Calculated properties

SnSi6C7 (R3m) | PET-OMat-S (machine-learned potential) | heat of formation -0.03 eV per atom
Pd3Bi2AlI2 (I-4m2, no. 119) | MACE-MPA-0 (machine-learned potential) (remark: doubtful: it includes the strain energy of another functional's geometry) | heat of formation -0.37 eV per atom
ZnPbSSe (P3m1, no. 156) | rev-vdW-DF2 | heat of formation -0.52 eV per atom
LiInSe2 (Pna21) | DFT-r2SCAN | heat of formation -1.06 eV per atom
Cs2Zn3N2S (P6/mmm, no. 191) | DFT-PBE | heat of formation -0.11 eV per atom
BiNbSe4 (P-4m2) | MACE-MPA-0 (machine-learned potential) (remark: doubtful) | heat of formation -0.33 eV per atom
PbZn5S3Se3 (Cm, no. 8) | LAK (remark: doubtful: it includes the strain energy of another functional's geometry) | heat of formation -0.86 eV per atom
Ta6CN5 (P2/m, no. 10) | PET-MAD-S 1.6 (machine-learned potential) | heat of formation -0.99 eV per atom
In6CrO12 (R-3, no. 148) | DFT-PBE (remark: doubtful: it includes the strain energy of another functional's geometry) | heat of formation -1.40 eV per atom
CaZn2AsBi (P3m1, no. 156) | DFT-PBEsol | heat of formation -0.42 eV per atom
Ba2BiPbS6 (C2/m, no. 12) | DFT-PBE | heat of formation -0.83 eV per atom
NbZr2Ta5Si4 (Cmm2, no. 35) | revTPSS (remark: doubtful: it includes the strain energy of another functional's geometry) | heat of formation -0.69 eV per atom
InB7N8 (Cm, no. 8) | PBE+D3(BJ) | heat of formation -0.87 eV per atom
BiAlO3 (C2/m) | DFT-PBE | heat of formation -1.92 eV per atom
Pd2Si (Pnnm) | PET-OMat-S (machine-learned potential) (remark: doubtful: it relaxed to a cell whose proportions differ from the given one's by over 8%) | heat of formation -0.46 eV per atom [lab value: Pd2Si (P-62m): formation enthalpy = -240 kJ/mol (298 K)]
CeSnO4 (C2/c, no. 15) | RPBE (remark: doubtful: it includes the strain energy of another functional's geometry) | heat of formation -2.25 eV per atom
ordered ReSe0.75Te1.25 (Pm, no. 6) | rev-vdW-DF2 | heat of formation 0.01 eV per atom
Li4GeS3O (Cmc21, no. 36) | DFT-r2SCAN (remark: doubtful: it includes the strain energy of another functional's geometry) | heat of formation -1.36 eV per atom
Be2SbI (P3m1, no. 156) | PET-OMat-S+D3(BJ) (machine-learned potential) | heat of formation 0.10 eV per atom
La2NiAlO6 (P4/mmm, no. 123) | DFT-PBE | heat of formation -2.73 eV per atom
Al3Ga3As4Sb2 (Cm, no. 8) | PET-OMAD-S+D3(BJ) (machine-learned potential) | heat of formation -0.21 eV per atom
AlSi2Se6 (C222, no. 21) | MACE-MPA-0 (machine-learned potential) (remark: doubtful: it relaxed to a cell whose proportions differ from the given one's by over 8%) | heat of formation -0.29 eV per atom
Co2PAsSe6 (Cm, no. 8) | DFT-PBE (remark: doubtful: it includes the strain energy of another functional's geometry) | heat of formation -0.18 eV per atom
In3AlAs3Sb (R3m, no. 160) | PET-OMat-S (machine-learned potential) | heat of formation -0.20 eV per atom
Rb2TaNbO6 (P4/mmm, no. 123) | DFT-r2SCAN | heat of formation -2.74 eV per atom
ordered Sn0.5Si0.5C (P3m1, no. 156) | DFT-PBE | heat of formation 0.42 eV per atom
calcium titanate (P4mm, no. 99) | DFT-PBEsol (remark: doubtful: it relaxed to a cell whose proportions differ from the given one's by over 8%) | heat of formation -3.18 eV per atom [lab value: CaTiO3 (Pnma): formation enthalpy = -1661 kJ/mol (298 K, Kubaschewski's thermochemical tables)]
willemite-II silicon nitride | vdW-DF | heat of formation -1.06 eV per atom [lab value: Si3N4 (β, P63): formation enthalpy = -827.8 kJ/mol]
TaMoS2Se2 (P-6m2) | PET-OMat-S (machine-learned potential) (remark: doubtful: it includes the strain energy of another functional's geometry) | heat of formation -0.85 eV per atom
MgMn2F8 (I422, no. 97) | PBE+U | heat of formation -2.96 eV per atom
Gd3NdCu2Si6 (P6/mmm, no. 191) | PBE+U | heat of formation -0.71 eV per atom
HfSnSe4 (P2/m, no. 10) | DFT (LDA) (remark: doubtful: it includes the strain energy of another functional's geometry) | heat of formation -0.77 eV per atom